Computed values

Au2SnSb (R3m), (11-20) surface, 8.3 Å film by MS-B86bl -> density of states N(E) averaged over approximately E_F ± 0.2 eV 0.448 states/eV per atom
Al4TiGeO10 (Amm2), N substituting for O (next to 2 Al and 1 Ti), 1 in 30 by r²SCAN -> total spin moment m_s of the cell 1 Bohr magnetons, max. atomic spin moment m_s 0.609 Bohr magnetons
C2 Nb3 Ta1 (Pmn21) by LDA -> density of states N(E) averaged over approximately E_F ± 0.4 eV 0.418 states/eV per atom
Au2SnSb2 (R-3m), neutral Au vacancy, 35-atom cell, from the pure elements by PET-OMat-S (machine-learned potential) -> defect formation enthalpy ΔH_f 0.65 eV
Co1 Rh2 Ru1 (P4/mmm) by PBEsol -> net magnetic moment μ 0.47 μB per atom
B2 Pd13 (P-1), carbon at the boron position (C_B), 1 in 4 by OFR2 -> density of states N(E) averaged over approximately E_F ± 0.4 eV 0.988 states/eV per atom
Al2 Cd5 Pt8 Zn1 (Amm2) by HSE06 -> calculated band gap 0.00 eV
Au1 In1 Te2 (Pccm), freestanding sheet, 2 layers by LDA -> electron affinity χ 3.99 eV
La2 O2 Sb1(101) surface (I4/mmm), 7.7 Å film by r²SCAN (remark: doubtful: the cells may differ in a second way, such as a distortion that only some of them made, so their differences needn't come from the stated change) -> density of states N(E) averaged over approximately E_F ± 0.2 eV 0.244 states/eV per atom
Co1 Mg1 Ru1 Ta1 (F-43m), rhodium at the cobalt position (Rh_Co), 1 in 8 by MS0 -> density of states N(E) averaged over approximately E_F ± 0.4 eV 0.249 states/eV per atom
Cd1 In1 S1 Sb1 (R3m) by HSE06 (remark: doubtful: the gap is so narrow that the bands may be inverted) -> electron band mass 0.07 m₀
Ge2 S1 Sn1 Te2 (P3m1), neutral vacant sulfur site (Va_S), 24-atom cell by HSE06 -> calculated energy gap between occupied and unoccupied states 0.000 eV
Cd1 S2 Zn1(010) surface (Cm), 5.9 Å film by PBEsol -> electron affinity χ 3.90 eV
Nb1 S6 Sn2, freestanding sheet by r²SCAN -> density of states N(E) averaged over approximately E_F ± 0.4 eV 0.262 states/eV per atom
Ga3Al2Sb5 (C2), (100) surface, 19.4 Å film by HISS -> calculated lowest direct band-gap energy E_dir 1.221 eV; vs experiment: Al0.4Ga0.6Sb (alloy, F-43m): band gap 1.16 eV (300 K, cast ingot, p-type 8.6e17 to 2.8e18 cm-3, optical)
Au1 Pd2 Sn1 (P4/mmm) by r²SCAN -> density of states N(E) averaged over approximately E_F ± 0.4 eV 0.473 states/eV per atom
MgZnS2 (Pnma), (010) surface, 7.3 Å film by r²SCAN+D3(BJ)-ATM (remark: doubtful: it includes the strain energy of another functional's geometry) -> γ_surf 0.59 J m⁻²
Ag1 F4 Pd1 (C2/c), chlorine at the fluorine position (Cl_F) (2-fold site), 1 in 16 by HSE06 (remark: doubtful: the average over energy may be far from the value at the Fermi level itself, and can even change the other way) -> density of states N(E) averaged over approximately E_F ± 0.4 eV 0.179 states/eV per atom
Ag1 S1 Se1 Y1(001) surface (P21), 13.0 Å film by PBEsol -> ionization potential 6.04 eV
Ir2 Sc3 Sn1 (P4/mmm) by PET-OMat-S (machine-learned potential) -> elastic stiffness constant C44 34.14 GPa, ν (Hill average) 0.314, v_L (polycrystal) 4.153 km s⁻¹, speed of sound (shear waves, polycrystal) 2.165 km s⁻¹, elastic-constant Debye temperature T_D 269.5 K
Mn4SnO8 (C2/m) by N12-SX (remark: not the ground state) -> calculated widest band gap in the vicinity of the Fermi level 2.581 eV, calculated energy gap between occupied and unoccupied states 2.581 eV, max. atomic spin moment m_s 3.623 Bohr magnetons
rock-salt AgCl (Fm-3m) by MACE-MPA-0 (machine-learned potential) -> volume per atom 22.3 Å³ per atom; vs experiment: volume 21.33 Å³/atom (diffraction)
Ag3 Cs1 P2 Rb2 (R-3m) by LDA -> hole conductivity effective mass (directional harmonic mean) 0.461 m₀
Mg2Pd3Zn4 (C2/m), (010) surface, 3.9 Å film by r²SCAN -> WF 3.36 eV
Ni6SnSe2 (Cm), Bi substituting for Sn, 1 in 4 by PBEsol -> density of states N(E) averaged over approximately E_F ± 0.4 eV 0.746 states/eV per atom
Li1 Ni2 Si1(110) surface (Fm-3m), 7.7 Å film by r²SCAN+rVV10 -> WF 4.07 eV
Hf2 Te3(100) surface (P21/m), 13.9 Å film by HSE06 (remark: doubtful) -> calculated lowest direct band-gap energy E_dir 0.347 eV
Pt4Zn3Ga (I4/mmm), (100) surface, 8.0 Å film by HSE06 -> calculated band gap 0.00 eV
Nb1 Si1 Ta1(110) surface (Fmmm), 4.4 Å film by PBEsol -> density of states N(E) averaged over approximately E_F ± 0.2 eV 0.740 states/eV per atom
Br3 Cs1 Mg1(10-10) surface (P63/mmc), 6.5 Å film by HISS (remark: doubtful: it includes the strain energy of another functional's geometry) -> γ_surf 0.08 J m⁻²
Cd4 S4 Se1 Zn1(100) surface (Imm2), 8.1 Å film by HSE06 -> electron affinity χ 3.89 eV
FrNa2Cu3P2 (R-3m) by HSE06 -> calculated band gap 1.32 eV